Calculated properties

Ga₅AlP₆ (P3m1) / HSE (remark: doubtful: it includes the strain energy of another functional's geometry) / formation energy -0.5 eV/atom
SnGeP₂ (I4̄2d) / HSE / volume 23 Å³/atom
Mg₂Hg₂SSe₃ (P3m1) / GGA-PBEsol / volume 27 Å³/atom
In₂Ga₃P₄As (R3m) / HSE12s / calculated band gap 1.1 eV
wurtzite gallium nitride, under +3% shear between [0001] and [11̄00] / r²SCAN / lowest optical phonon at the zone centre (negative if imaginary) 136.6 cm⁻¹ / mean lattice thermal conductivity at 300 K 228.3 W/(m K) / lattice thermal conductivity across the c axis at 300 K 232.5 W/(m K) / lattice thermal conductivity along the c axis at 300 K 219.9 W/(m K) / mean lattice thermal conductivity at 300 K with a single isotope of each element 318.0 W/(m K); vs measured: GaN (P63mc): thermal conductivity = 2 W/(cm K), or 200 W/(m K) (single crystal, 1e+18 carriers per cm³, in the basal plane, 298 K, n-type, laser flash); unstrained GaN (P63mc): thermal conductivity = 210 W/(m K) (300 K), thermal conductivity = 200 W/(m K) (along c)
SrPt₃Sn₂ (P6/mmm) / PET-MAD-S 1.6 (machine-learned potential) / elastic constant C44 46.37 GPa / Poisson's ratio (Hill average) 0.314 / longitudinal speed of sound in a polycrystal 3.930 km/s / transverse speed of sound in a polycrystal 2.048 km/s / elastic Debye temperature 247.2 K
NbAu₄ (I4/m), ε_[001] = -1.6%, uniaxial / PET-OMat-S (machine-learned potential) / energy relative to the unstrained cell 0.691 meV/atom / uniaxial stress, positive in tension -0.677 GPa
RuPdAlGa (Pmmm) / GGA-PBEsol / bulk modulus 201 GPa
Zr₆Ga₂FeN₃ (C2/m) / GGA-PBEsol / longitudinal speed of sound in a polycrystal 5.954 km/s / transverse speed of sound in a polycrystal 3.249 km/s / elastic Debye temperature 432.9 K
YGa₂AlAs₄ (I4̄2m) / r²SCAN / calculated band gap 1.1 eV
KAlS₂ (I4̄m2) / GGA-PBEsol / volume 22 Å³/atom
Hf₂GaC (R3̄m), ε_[112̄0] = +1.5%, uniaxial / r²SCAN / density of states within about 0.2 eV of the Fermi level 0.263 states/eV per atom / mean Fermi velocity 6.857 10⁵ m/s / energy relative to the unstrained cell 2.931 meV/atom / uniaxial stress, positive in tension 3.877 GPa
Sc₂Rh₄Cu₂B (I4/mmm) / SevenNet-0 (machine-learned potential) / formation energy -0.7 eV/atom
Ni3TeO6-type ScSbMn₂O₆ / LDA (remark: not the ground state) / net magnetic moment 1.0 μB/atom
In₃NPSb (P3m1) / r²SCAN / volume 25 Å³/atom
Sc₂AsPSe₈ (P1) / rVV10 / bulk modulus 32 GPa
Al₅N₂As₂Sb (R3m) / r²SCAN / lowest optical phonon at the zone centre (negative if imaginary) 43.70 cm⁻¹
Al₂NP (R3m) / vdW-DF2 / shear modulus (Hill average) 63.07 GPa / Young's modulus (Hill average) 156.6 GPa / elastic constant C11 180.7 GPa / elastic constant C12 57.46 GPa / elastic constant C13 44.71 GPa / elastic constant C33 259.5 GPa
SnN (P6̄2m) / GGA-PBEsol / calculated band gap 0.0 eV
CaO (P42/mnm) / SevenNet-0 (machine-learned potential) / lowest optical phonon at the zone centre (negative if imaginary) 72.10 cm⁻¹
1T-hafnium diselenide (P3̄m1), under an applied pressure of 6 GPa / PET-OMat-S+D3(BJ) (machine-learned potential) / lowest optical phonon at the zone centre (negative if imaginary) 110.5 cm⁻¹
ZrMoV4 (F-43m) / AM05 / calculated band gap 0.0 eV
ZnHgSeTe (P3m1), (001)-plane biaxial strain: -1.5% / PET-OMAD-S (machine-learned potential) / energy relative to the unstrained cell 2.882 meV/atom / mean in-plane stress, positive in tension -1.157 GPa
InAlPAs (P3m1), ε_[11̄00] = -1.5%, uniaxial / GGA-PBEsol / calculated band gap 1.1 eV
Y3Ru2In (P4/mmm), +1% biaxial strain in the (110) plane / PBEsol+DMFT / largest lasting moment of a d shell in the paramagnet 0.073 μB / largest instantaneous moment of a d shell 1.459 μB / mass enhancement of the quasiparticles 1.083
K₂SeI₄ (I4/mmm), under +3.38% shear between [001] and [110] / GGA-PBEsol / lowest optical phonon at the zone centre (negative if imaginary) 28.38 cm⁻¹ / mean electronic relative permittivity 4.582 / long-wavelength refractive index (mean over directions) 2.141
LiAlI4 (I-4), -1.5% biaxial strain in the (100) plane, other dimensions held / TM (remark: doubtful: the cell isn't fully relaxed) / calculated smallest direct gap 3.806 eV
Y3AlC (Pm-3m) / r²SCAN / volume 23 Å³/atom
SnSSe (I4₁md), ε_[110] = +0.5%, uniaxial / GGA-PBEsol / volume 25 Å³/atom
Ag₂CdZrS₄ (I4̄2m) / LDA (remark: without LO-TO splitting) / highest zone-center phonon frequency 367 cm-1
Ta3Mo2 (R-3m) / PET-OMat-S (machine-learned potential) / lowest optical phonon at the zone centre (negative if imaginary) 134.4 cm⁻¹
Ti₂Te (I4/mmm) / MS2 / volume 18 Å³/atom